## Ni2Rh4TaW (Amm2, orthorhombic), superlattice, 1/1 stacking
PET-OMat-S (machine-learned potential) results
B0: 254 GPa

## Nb3Tl (Pm-3n, cubic)
SG4 results
N(E) within ~0.4 eV of EF: 1.308 states/eV per atom

## AsIrLaRuSi (P4mm, tetragonal), superlattice, 1/1 stacking
r2SCAN results
E_form: -1.0 eV per atom

## lead zirconate (Amm2, orthorhombic)
r2SCAN results
mean atomic volume: 15 Å3/atom
observed: volume = 14.36 Å³/atom (diffraction)

## GeSb2Se4, nanosheet, bilayer, parallel stacking, Se above subsurface Se
HSE06 results
calculated Eg: 0.0 eV

## FeK2O6Ru (Fm-3m, cubic), superlattice, 1/1 stacking
vdW-DF-C09 results
remark: doubtful: it includes the strain energy of another functional's geometry
E_form: -1.4 eV per atom

## LuScCu2Si2 (P-3m1), 1 + 1 superlattice
WC results
N(E) within ~0.4 eV of EF: 0.440 states/eV per atom

## GeIr3Si (P2/c, monoclinic), superlattice, 2/2 stacking
PET-OMat-S (machine-learned potential) results
mean atomic volume: 15 Å3/atom

## Rb2CuAuC4 (P4/mmm), 1 + 1 superlattice
PET-MAD-S 1.6 (machine-learned potential) results
mean atomic volume: 26 Å3/atom

## Ba2BiCuPtSb (P-6m2, hexagonal), superlattice, 1/1 stacking
LDA results
N(E) within ~0.4 eV of EF: 0.463 states/eV per atom

## LaI3 (P63/m)
HSE06 results
calculated Eg: 3.3 eV
observed: LaI3 (Cmcm): band gap = 3.3 eV

## Cr3Ge (P6_3/mmc, hexagonal)
HSE06 results
N(E) within ~0.4 eV of EF: 0.481 states/eV per atom

## CdN2Y6Zn (Pmma, orthorhombic), superlattice, 2/2 stacking
r2SCAN results
E_form: -0.8 eV per atom

## Al2LuNi (Cmcm, orthorhombic)
PBEsol results
mean atomic volume: 17 Å3/atom

## TiV3 (P4/nmm, tetragonal)
PET-MAD-S 1.6 (machine-learned potential) results
elastic constant C44: 17.99 GPa
polycrystalline Poisson's ratio ν (Hill average): 0.404
polycrystalline longitudinal sound velocity: 4.999 km s⁻¹
isotropic aggregate VS: 2.010 km s⁻¹
ΘD (elastic): 278.4 K

## Mn2Ta4VW (P4/mmm, tetragonal), superlattice, 1/1 stacking
r2SCAN results
ρ_calc: 14.52 g cm⁻³
⟨dNN⟩: 2.688 Å
a-axis length: 3.111 Å
unit cell dimension c: 12.62 Å
mean W–neighbor distance (8 nearest neighbors): 2.762 Å
mean V–neighbor distance (8 nearest neighbors): 2.731 Å